Simulation summary

compound  symmetry  case  theory  result  experimental value
PbSnOF2  Pmmn, #59  -  GGA-PBEsol  cell parameter a 7.955 Å; lattice parameter b 7.971 Å; c lattice constant 5.584 Å; calculated density 7.126 g cm⁻³; mean distance to the closest neighbouring atom 2.281 Å; shortest interatomic contact 2.116 Å  -
MgZn5O6  C2  -  GGA-PBEsol  cell parameter a 10.19 Å; lattice parameter b 4.559 Å; c lattice constant 6.447 Å; calculated density 5.226 g cm⁻³; mean distance to the closest neighbouring atom 1.971 Å; cell angle beta (conventional cell) 108.4 °  -
GaAlNAs  P3m1, #156  -  GGA-PBE  cell parameter a 3.620 Å; c lattice constant 6.033 Å; calculated density 4.503 g cm⁻³; mean distance to the closest neighbouring atom 2.078 Å; shortest interatomic contact 1.889 Å  -
SnSiGe2  P3m1  In substituting for Sn (next to 4 Ge), 1 in 8  GGA-PBE  cell parameter a 4.157 Å; c lattice constant 13.80 Å; mean distance between the dopant and its 4 nearest neighbours 2.612 Å; lattice volume change on a per-atom basis -0.379 %  -
ordered Si2.5Ge0.5N4  Pm, #6  C(N) center (site 8 of 8), 12.5% C doping  r2SCAN meta-GGA  cell parameter a 7.667 Å; lattice parameter b 2.970 Å; c lattice constant 7.783 Å; mean distance between the dopant and its 3 nearest neighbours 1.817 Å; lattice volume change on a per-atom basis 2.765 %  -
δ′-Ti2N  -  -  GGA-PBE  cell parameter a 4.149 Å; c lattice constant 8.870 Å  a = 4.14, c = 8.805 Å (diffraction)
erniggliite (Tl2As2SnS6)  -  Pb(As) center, site fraction 1/6  r2SCAN meta-GGA  cell parameter a 6.755 Å; c lattice constant 7.292 Å; mean distance between the dopant and its 3 nearest neighbours 2.657 Å; lattice volume change on a per-atom basis 1.121 %  -
IrCu  P4/mmm  -  r2SCAN meta-GGA  cell parameter a 2.664 Å; c lattice constant 3.691 Å  -
manganese hafnium oxide MnHfO3  R3c, #161  Ga(Mn) center, site fraction 1/8  GGA-PBE  cell parameter a 5.396 Å; c lattice constant 14.48 Å; mean distance between the dopant and its 6 nearest neighbours 2.303 Å; lattice volume change on a per-atom basis 0.505 %  -
niobium hafnium oxide Nb3HfO8  Immm, #71  N(O) center (site 3 of 5), site fraction 1/16  r2SCAN meta-GGA  cell parameter a 6.917 Å; lattice parameter b 6.883 Å; c lattice constant 12.15 Å; mean distance between the dopant and its 3 nearest neighbours 2.055 Å; lattice volume change on a per-atom basis 0.120 %  -
indium gallium aluminum antimonide InGa4Al2Sb7  P1, #1  Ge(Al) center (site 2 of 2), site fraction 1/4  GGA-PBE  cell parameter a 4.460 Å; lattice parameter b 7.698 Å; c lattice constant 13.34 Å; mean distance between the dopant and its 4 nearest neighbours 2.753 Å; lattice volume change on a per-atom basis 1.062 %  -
ordered In0.5Sc0.5N  P3m1, #156  -  GGA-PBEsol  cell parameter a 3.536 Å; c lattice constant 5.461 Å; calculated density 5.274 g cm⁻³; mean distance to the closest neighbouring atom 2.111 Å; shortest interatomic contact 2.094 Å  -
ordered Ga0.25Al0.75N  Pm, #6  -  GGA-PBE  cell parameter a 5.082 Å; lattice parameter b 3.150 Å; c lattice constant 5.454 Å  -
zinc-blende HgSe  F-43m  -  GGA-PBE  cell parameter a 6.271 Å; calculated density 7.530 g cm⁻³; mean distance to the closest neighbouring atom 2.715 Å; Hg–neighbour distance averaged over the 4 closest atoms 2.715 Å  a = 6.068 Å (zinc blende), density 8.25 g/cm³ (300 K)
intermetallic Fe3CoPdNi  Amm2, #38  -  GGA-PBE  cell parameter a 3.601 Å; lattice parameter b 3.723 Å; c lattice constant 10.93 Å  -
PtPdZn2  Pmmm  -  GGA-PBEsol  cell parameter a 2.847 Å; lattice parameter b 3.416 Å; c lattice constant 5.699 Å; calculated density 12.95 g cm⁻³; mean distance to the closest neighbouring atom 2.640 Å; Zn–neighbour distance averaged over the 12 closest atoms 2.710 Å  -
CaBe2Ge2-type LaNi2As2  -  -  GGA-PBE  cell parameter a 4.273 Å; c lattice constant 9.487 Å; calculated density 7.787 g cm⁻³; mean distance to the closest neighbouring atom 2.573 Å; shortest interatomic contact 2.406 Å  c = 9.47 Å (tetragonal CaBe2Ge2-type, diffraction)
RuB2  Pmmn  -  r2SCAN meta-GGA  cell parameter a 2.869 Å; lattice parameter b 4.647 Å; c lattice constant 4.040 Å; calculated density 7.565 g cm⁻³; mean distance to the closest neighbouring atom 1.932 Å; shortest interatomic contact 1.820 Å  a = 2.867 Å (Quoted from Roof and Kempter, on the paper's own axes), density 7.567 g/cm³ (X-ray)
ilmenite-type ZnGeO3  -  Ga(Zn) center, site fraction 1/8  GGA-PBE  cell parameter a 5.072 Å; c lattice constant 14.09 Å; mean distance between the dopant and its 3 nearest neighbours 1.979 Å; lattice volume change on a per-atom basis 1.085 %  -
intermetallic LiAg  -  (110) slab, thickness: approx. 13 Å  GGA-PBE  cell parameter a 3.176 Å; lattice parameter b 4.492 Å; mean distance to the closest neighbouring atom 2.728 Å; thickness between the outermost atoms 11.61 Å  -
Mg2TiGeO6  R3, #146  -  GGA-PBE  cell parameter a 5.064 Å; c lattice constant 13.94 Å  -
ordered W0.5Mo0.5S2  -  2D sheet  GGA-PBE  cell parameter a 3.185 Å; lattice parameter b 5.518 Å; thickness between the outermost atoms 3.136 Å  -
VSi2  -  (0001) film, about 8 Å thick  GGA-PBEsol  cell parameter a 4.537 Å; lattice parameter b 7.858 Å; mean distance to the closest neighbouring atom 2.467 Å; thickness between the outermost atoms 6.422 Å  -
hafnium titanium nitride HfTiN  Cmmm, #65  -  GGA-PBEsol  cell parameter a 6.956 Å; lattice parameter b 7.474 Å; c lattice constant 3.119 Å; calculated density 9.845 g cm⁻³; mean distance to the closest neighbouring atom 2.119 Å; shortest interatomic contact 2.085 Å  -
B20 NiSi  -  Al(Ni) center, 12.5% Al doping  GGA-PBE  cell parameter a 4.616 Å; mean distance between the dopant and its 7 nearest neighbours 2.630 Å; lattice volume change on a per-atom basis 6.256 %  -
intermetallic AgNiAl  I4mm, #107  -  GGA-PBE  cell parameter a 3.002 Å; c lattice constant 9.443 Å  -
Bi3SbSTe5  P1, #1  -  PBE+D3(BJ)  cell parameter a 4.295 Å; lattice parameter b 7.413 Å; c lattice constant 10.41 Å; calculated density 7.320 g cm⁻³; mean distance to the closest neighbouring atom 2.963 Å; S–neighbour distance averaged over the 3 closest atoms 2.782 Å  -
ordered W0.5Mo0.5N  P63/mmc, #194  -  GGA-PBEsol  cell parameter a 2.840 Å; c lattice constant 11.38 Å  -
BaSrZrTiO6  F-43m  -  GGA-PBE  cell parameter a 8.178 Å  -
ordered In0.5Ga0.5Se0.5Te0.5  R3m, #160  -  PBE+D3(BJ)  cell parameter a 4.042 Å; c lattice constant 24.78 Å; calculated density 5.558 g cm⁻³; mean distance to the closest neighbouring atom 2.635 Å; average interlayer spacing 8.259 Å  -
ordered In0.5Al0.5N  P3m1, #156  -  GGA-PBEsol  cell parameter a 3.307 Å; c lattice constant 5.449 Å; calculated density 5.464 g cm⁻³; mean distance to the closest neighbouring atom 1.953 Å; shortest interatomic contact 1.866 Å  -
PtAuSn2  P-3m1  Ga substituting for Sn, 1 in 18  GGA-PBE  cell parameter a 4.268 Å; c lattice constant 5.583 Å; mean distance between the dopant and its 6 nearest neighbours 2.737 Å; lattice volume change on a per-atom basis -0.961 %  -